Computed values

1. N3Tc4W (P-6m2): DFT (r2SCAN) V/N 10.9 Å³ per atom
2. PrTe4Tl3 (R-3m): DFT (r2SCAN) V/N 35.3 Å³ per atom
3. Br9Tl3V2 (P-3m1): r²SCAN+U+rVV10 V/N 29.0 Å³ per atom
4. Pd3Pb2S2 (R-3m): DFT (r2SCAN) V/N 21.0 Å³ per atom
5. P8S19 (R3): r²SCAN+D4 V/N 29.7 Å³ per atom
6. F3Na4NbS2 (R3m): HSE06+D3 V/N 14.0 Å³ per atom
7. AlCoO6Y2 (P21/m): DFT-PBE V/N 10.5 Å³ per atom
8. C14 Laves phase DyMg2: DFT-PBE V/N 25.9 Å³ per atom [expt.: volume = 25.53 Å³/atom (diffraction)]
9. ordered Hg0.5Cd0.5S (P3m1): DFT (r2SCAN) V/N 25.7 Å³ per atom
10. Na2CaSbH (P4/mmm): r²SCAN+rVV10 V/N 21.3 Å³ per atom
11. ceria (CeO2) (Fm-3m): r²SCAN+U V/N 13.4 Å³ per atom [expt.: volume = 13.20 Å³/atom (diffraction)]
12. As3MoRbRe2 (Pm): r²SCAN+rVV10 V/N 23.9 Å³ per atom
13. CrH3K (Pm-3m): DFT (r2SCAN) V/N 11.7 Å³ per atom
14. TlUF6 (R-3m): DFT (r2SCAN) V/N 18.4 Å³ per atom
15. CsFe2KS4 (P-1): DFT (r2SCAN) V/N 27.4 Å³ per atom
16. ScNbOS2 (R-3m): DFT (r2SCAN) V/N 16.2 Å³ per atom
17. Cu4RbSe4 (Cmmm): DFT (r2SCAN) V/N 24.7 Å³ per atom
18. SrS (Pm-3m): r²SCAN+rVV10 V/N 24.0 Å³ per atom [expt.: SrS (Fm-3m): volume = 27.26 Å³/atom (diffraction)]
19. iron phosphate (FePO4) (Cc): r²SCAN+U V/N 16.8 Å³ per atom [expt.: FePO4 (P3121): volume = 13.62 Å³/atom (173 K, diffraction)]
20. HfPdSi (Pnma): DFT-PBE V/N 16.3 Å³ per atom [expt.: volume = 16.05 Å³/atom (diffraction)]
21. Al2Cr3CuSe8 (R3m): DFT (r2SCAN) V/N 20.6 Å³ per atom
22. LuO3Ti (R3c): DFT (r2SCAN) V/N 11.9 Å³ per atom
23. ordered CdI1.6Br0.4 (I-4): DFT-PBE V/N 65.9 Å³ per atom
24. tin telluride (SnTe) (R3m): optB86b-vdW V/N 32.2 Å³ per atom [expt.: SnTe (Fm-3m): volume = 31.11 Å³/atom (diffraction)]